Computed values

formula, symmetry, case, experiment, theory, remark, highest phonon wavenumber at q = 0 (without LO–TO splitting) [cm-1]
LaAuS2, P21/m, +2.4% uniaxial strain along [100], -, GGA-PBEsol, without LO-TO splitting, 386
ZnCd3Te4, #160, -, -, r2SCAN meta-GGA, without LO-TO splitting, 181
Ta2PtPd, #65, +1.5% biaxial strain in the (001) plane, -, HSEsol, without LO-TO splitting, 198
KBaTi2O6, Fm-3m, -, -, HSE06 hybrid DFT, without LO-TO splitting, 772
MgTiIr2, Fm-3m, -, -, GGA-PBEsol, without LO-TO splitting, 355
Li2HgSe2, #139, -, -, GGA-PBEsol, without LO-TO splitting, 253
TaNb2C2, #166, -, -, MACE-MPA-0 (machine-learned potential), without LO-TO splitting, 618
K2SrSnTe4, #121, +0.75% uniaxial strain along [100], -, GGA-PBEsol, without LO-TO splitting, 175
SrCaY2Au4Zn4, #12, -2.4% biaxial strain in the (001) plane, -, GGA-PBEsol, without LO-TO splitting, 199
Ag2HgPbSe2Te2, Fmm2, -, -, PET-OMAD-S (machine-learned potential), without LO-TO splitting, 165
AlBAs2, P-4m2, +1% biaxial strain in the (001) plane, -, r2SCAN meta-GGA, without LO-TO splitting, 605
MgPtCu2, P4/mmm, -, -, GGA-PBEsol, without LO-TO splitting, 316
Cu3Au-type Pt3Sn, -, -, -, BEEF-vdW, without LO-TO splitting, 159
RbZnBiF6, #149, -, -, GGA-PBEsol, without LO-TO splitting, 426
RbLuS2, #194, on the lattice of RbScS2, -, HSE06 hybrid DFT, without LO-TO splitting, 320
wurtzite MgTe, -, -, -, r2SCAN meta-GGA, without LO-TO splitting, 266
Cu2InAlS4, I-42m, -4.5% uniaxial strain along [001], -, GGA-PBEsol, without LO-TO splitting, 446
Zr2N2Se, #194, "+1% biaxial strain in the (0001) plane, other dimensions held", -, r2SCAN meta-GGA, without LO-TO splitting, 649
AgAl4, #166, -, -, HSE06 hybrid DFT, without LO-TO splitting, 331
MnPd2Pt, P4/mmm, -, -, HISS, without LO-TO splitting, 221
Y3Ru2Ni, #123, -1% biaxial strain in the (110) plane, -, HSE06 hybrid DFT, without LO-TO splitting, 228
C2HgN2S2, #12, at 1.5 GPa, C2HgN2S2 (C2/m) at ambient pressure: highest zone-centre phonon 2112 cm⁻¹ (Raman spectroscopy), r2SCAN+D3(BJ), without LO-TO splitting, 2144
Ga5P2As3, #119, -, -, r2SCAN meta-GGA, without LO-TO splitting, 364
CdI2-type SiS2, -, -, "SiS2 (bulk chain structure of edge-sharing tetrahedra, Ibam): highest zone-centre phonon 630 cm⁻¹ (Raman)", rVV10, without LO-TO splitting, 542
Ti2Sn, #194, +1.5% biaxial strain in the (0001) plane, -, HSE06 hybrid DFT, without LO-TO splitting, 299
TaCuZn2, #123, -, -, PET-OMAD-S (machine-learned potential), without LO-TO splitting, 226
BeZn2CdTe4, Pm, -, -, HSE06 hybrid DFT, without LO-TO splitting, 437
SnAs4Se7, #164, -, -, r2SCAN+rVV10, without LO-TO splitting, 245
AlIn3NP3, #8, +1.2% shear strain between [100] and [010], -, r2SCAN meta-GGA, without LO-TO splitting, 661
KGe2H3O5, #1, -, -, r2SCAN meta-GGA, without LO-TO splitting, 3712
RuAl2, #139, -, -, PET-OMAD-S (machine-learned potential), without LO-TO splitting, 430
CsK2InCl6, #146, -1% biaxial strain in the (0001) plane, -, r2SCAN meta-GGA, without LO-TO splitting, 267